We ran LDA on full-Heusler AlFe₂V (-4.5% uniaxial deformation along [001], cell otherwise fixed) (remark: without LO-TO splitting) and found that its top zone-centre optical mode is 447 1/cm. When tetragonal Ga₂BiLuO₆ (No. 123) is calculated with MACE-MPA-0 (machine-learned potential), the cell volume per atom is 11.5 Å³ per atom. When La2TiAl3O9 (Cmmm) (at 3 GPa) is calculated with PBE, the magnetic moment is 0.07 μB/atom. When trigonal Nb₄Ta₃ZrN₈ (No. 156) (+1.5% (0001) biaxial strain, out-of-plane dimension fixed) is calculated with PET-OMAD-S (machine-learned potential), the E(ε) − E(0) is 9.779 meV atom⁻¹ and the average in-plane stress (tensile positive) is 9.562 GPa. When C (P43212) is calculated with r2SCAN, the Hill shear modulus is 509.0 GPa, the Hill-averaged Young's modulus is 1082 GPa, the relative energy E_rel (reference: P63/mmc structure) is 925.3 meV atom⁻¹, the ν_VRH is 0.062 and the theoretical Vickers hardness (H_v, empirical model) is 76.85 GPa. Experiment gives C (Fd-3m) a shear modulus of 535.1 GPa (single crystal, 0 K) and a Poisson's ratio of 0.069 (isotropic average of measured elastic constants). Experiment gives C (diamond, Fd-3m) a Young's modulus of 1100 GPa (bulk) and a Knoop hardness of 8000 kgf/mm² (natural). We ran WC on tetragonal GeSiO₄ (No. 109) (+2.25% [001] uniaxial strain) and found that its directionally averaged hole effective mass (harmonic mean) is 1.228 m_0. When hexagonal close-packed Lu is calculated with LDA, the calculated E_g is 0.00 eV. Measurements on it find a band gap of 0 eV (a metal, no gap). We ran PBE+D3(BJ) on trigonal TaHfS₃Se (No. 156) (-0.75% [1-100] uniaxial strain) and found that its a-axis length is 3.476 angstrom, its c lattice constant is 11.71 angstrom, its density is 7.211 g/cm^3, its avg. NN distance r_NN is 2.518 angstrom, its minimum distance from Hf to its nearest neighbors is 2.513 angstrom and its longest Hf–neighbour distance in the first coordination sphere is 2.522 angstrom. We ran PBE on monoclinic InCo₂CuO₄ (No. 12) (+2% equibiaxial strain in (001)) and found that its cell volume per atom is 11.5 Å³ per atom. We ran PBE on Ni3Ga2Sb2 (C2/m) and found that its minimum distance from Ga to its nearest neighbors is 2.408 angstrom and its longest Ga–neighbour distance in the first coordination sphere is 2.492 angstrom. When orthorhombic NbYO₄ (No. 65) (P = 1.5 GPa) is calculated with PBE, the electron effective mass m* is 0.86 m_0. When tetragonal WSiAs (No. 129) is calculated with PBEsol, the enthalpy of formation is -0.14 eV atom⁻¹.